{"formula": "BeB12H12", "sg": "No. 15", "xc": "r²SCAN", "cell volume per atom [A^3/atom]": 10}
{"formula": "Rh2ThBa", "sg": "No. 187", "xc": "r²SCAN", "cell volume per atom [A^3/atom]": 27}
{"formula": "NiCu24Dy4Na3O32", "sg": "No. 148", "xc": "r2SCAN+U", "cell volume per atom [A^3/atom]": 11}
{"formula": "A15 W3Si", "sg": "Pm-3n", "xc": "r²SCAN", "cell volume per atom [A^3/atom]": 15}
{"formula": "Ti7N8", "sg": "P4/mmm", "xc": "r²SCAN", "cell volume per atom [A^3/atom]": 10}
{"formula": "IrKTe2", "sg": "No. 166", "xc": "r2SCAN+rVV10", "cell volume per atom [A^3/atom]": 28}
{"formula": "TmPS", "sg": "No. 62", "xc": "r2SCAN+rVV10", "cell volume per atom [A^3/atom]": 19}
{"formula": "α-PbO2-type GeO2", "xc": "r²SCAN", "cell volume per atom [A^3/atom]": 9, "experiment": "GeO2 (P42/mnm): volume = 9.22 Å³/atom (diffraction)"}
{"formula": "Cd4ZnSe5", "sg": "R3m", "xc": "r2SCAN+rVV10", "cell volume per atom [A^3/atom]": 27}
{"formula": "Bi5La3O12", "sg": "No. 1", "xc": "r2SCAN+U", "cell volume per atom [A^3/atom]": 18}
{"formula": "Gd16AgCu15O48", "sg": "C2/m", "xc": "HSE06", "cell volume per atom [A^3/atom]": 11}
{"formula": "ScTe3", "sg": "No. 164", "xc": "r2SCAN+D4", "cell volume per atom [A^3/atom]": 31}
{"formula": "Ge2As2Te5", "sg": "No. 186", "xc": "rev-vdW-DF2", "cell volume per atom [A^3/atom]": 28}
{"formula": "NaAl3As2Te2", "sg": "P-4m2", "xc": "r2SCAN+rVV10", "cell volume per atom [A^3/atom]": 28}
{"formula": "InSbSe", "sg": "No. 6", "xc": "r2SCAN+rVV10", "cell volume per atom [A^3/atom]": 33}
{"formula": "GaRbSe2", "sg": "No. 140", "xc": "HSE06", "cell volume per atom [A^3/atom]": 29}